Task: estimate the PBEsol+DMFT result for orthorhombic TiNbCo5Ni (#25).
Answer: maximum PM-phase persistent d-shell moment 0.408 Bohr magnetons, largest instantaneous d-electron local moment 1.734 Bohr magnetons and m*/m_band 1.623

Q: What does r2SCAN meta-GGA give for rhombohedral TaNbCN (#166) (ε = +3.6% along [0001], all other strain components zero)?
A: The ⟨d_NN⟩ is 2.216 angstrom, the distance from tantalum to the closest atom in its first coordination shell is 2.164 angstrom and the maximum first-shell bond length around tantalum is 2.334 angstrom.

Task: estimate the rVV10 result for monoclinic GeSnS2Se2 (#8).
Answer: volume per atom 23.7 Å³/atom

Task: estimate the PET-OMat-S (machine-learned potential) result for cubic Rh7Co (#225) (remark: not the ground state).
Answer: enthalpy of formation 0.03 eV atom⁻¹

Task: estimate the r2SCAN meta-GGA result for cubic TiS2 (under biaxial strain of -2% in the (110) plane).
Answer: volume per atom 19.1 Å³/atom
In experiments on unstrained TiS2 (C2/m), the volume is 39.12 Å³/atom (diffraction).

Task: estimate the GGA-PBEsol result for a 2D sheet of SnS2 (under an in-plane biaxial strain of -1.2%).
Answer: lowest q = 0 optical phonon frequency ν_opt (minus sign if imaginary) 194.1 cm⁻¹

Q: What does PBEsol+DMFT give for rhombohedral Cu2Se3 (#166) (in the Cu2Te3 lattice)?
A: The theoretical bandgap energy is 0.00 eV.

Task: estimate the HSE06 hybrid DFT result for CaN6 (Fddd) (-2.4% biaxial strain in the (100) plane).
Answer: theoretical smallest direct gap 4.655 eV, E_strain 4.467 meV per atom and mean biaxial stress (tension positive) -1.946 GPa

Task: estimate the DFT-LDA result for Na2Ga2SeTe3 (Fmm2) (-2.4% biaxial strain in the (010) plane) (remark: doubtful: the gap is so narrow that the bands may be inverted).
Answer: hole effective mass (harmonic mean over directions) 0.454 m₀

Task: estimate the r2SCAN+D3(BJ) result for HfZrTiSe6 (P312) (+1% biaxial strain in the (0001) plane).
Answer: volume per atom 24.6 Å³/atom

Q: What does GGA-PBEsol give for Zr12Al5TlN6 (P-62m)?
A: The volume per atom is 16.3 Å³/atom.

Task: estimate the r2SCAN+rVV10 result for rhombohedral Cd3Be2Se4Te (#160).
Answer: conduction-band effective mass 0.14 m₀

Task: estimate the PBEsol+D3 result for SrGaSiH (P3m1) (+2.4% biaxial strain in the (10-10) plane, other dimensions held).
Answer: E_strain 8.032 meV per atom and mean biaxial stress (tension positive) 2.823 GPa

Task: estimate the HSE06 hybrid DFT result for tetragonal Sc4Au3Zn (#123) (remark: doubtful: it includes the strain energy of another functional's geometry).
Answer: enthalpy of formation -0.74 eV atom⁻¹

Task: estimate the PET-OMat-S (machine-learned potential) result for tetragonal TiTa2Cu (#99).
Answer: elastic stiffness constant C44 61.26 GPa and Poisson's ratio (Voigt–Reuss–Hill average) 0.379

Task: estimate the PBEsol+D3(BJ) result for monoclinic Cs2BaCd2Se4 (#12).
Answer: theoretical bandgap energy 1.30 eV